DFT results

GGA-PBEsol gives tin-site antimony in tetragonal SnSi5 (space group I-4m2) (1 in 5) a unit-cell edge length a of 3.959 angstrom, an average of the 4 shortest interatomic distances from the doping site of 2.574 angstrom and a volumetric strain based on volume per atom of -0.349 %.

r2SCAN+D3(BJ)-ATM predicts that Sb substituting for As (site 2 of 3) in Ga5P2As3 (space group R3m) (1 in 12) (remark: doubtful: it includes the strain energy of another functional's geometry) has a substitution energy of 0.88 eV.

PBE+D3(BJ) gives a two-dimensional structure of orthorhombic TaMoSe4 (space group Pmmn) (1 layer) a mean nearest-neighbour distance of 2.560 angstrom, a thickness t measured between outermost atomic centres of 3.366 angstrom, a unit-cell edge length a of 3.366 angstrom and a b-axis length of 5.835 angstrom.

PET-MAD-S 1.6+D3(BJ) (machine-learned potential) gives the (11-20) surface of Sr2OS (space group R-3m) (5.9 Å film) a γ_surf of 1.07 J m⁻².

HSE06@PBE predicts that the (010) surface plane of orthorhombic magnesium tantalate (space group Pmn21) (11.0 Å film) has a CBM depth below vacuum of 2.97 eV.

GGA-PBEsol gives monoclinic In2Ga4P3As3 (space group Cm) an effective mass of electrons of 0.05 m0.

DFT-LDA predicts that the (11-20) surface of BeGePAs (space group R3m) (9.4 Å film) (remark: doubtful) has a DOS near EF (about ±0.2 eV) of 0.058 states/eV per atom.

DFT-LDA gives tetragonal ordered Ba0.5Ca0.5Hf0.75Ti0.25O3 (space group P-4) a calculated density of 7.343 g/cm3, a mean nearest-neighbour distance of 2.118 angstrom, a unit-cell edge length a of 5.602 angstrom, a lattice parameter c of 8.144 angstrom, an avg. distance from Ti to its 6 NNs of 1.969 angstrom and an avg. distance from Hf to its 6 NNs of 2.055 angstrom.

GGA-PBE gives CuInSe2 (space group R3m) a V/N of 25.4 Å³/atom. When CuInSe2 (I-42d) is measured, the volume is 24.26 Å³/atom (diffraction).

HSE06@PBE predicts that rhombohedral ordered Mg0.5Hg0.5S (space group R3m) has a theoretical max. energy gap near EF of 1.710 eV and a theoretical energy separation between the highest filled and lowest empty states of 1.710 eV.

HSEsol gives lonsdaleite (carbon) (space group P63/mmc) a theoretical bandgap of 4.23 eV. In the lab, C (diamond, Fd-3m) shows a band gap of 5.33 eV (indirect).

GGA-PBE predicts that sulfur-site phosphorus in rhombohedral ordered Li2S0.5Se0.5 (space group R-3m) (1 in 4) has a unit-cell edge length a of 4.174 angstrom, a lattice parameter c of 20.22 angstrom, an average of the 8 shortest interatomic distances from the doping site of 2.547 angstrom and a volumetric strain based on volume per atom of 1.339 %.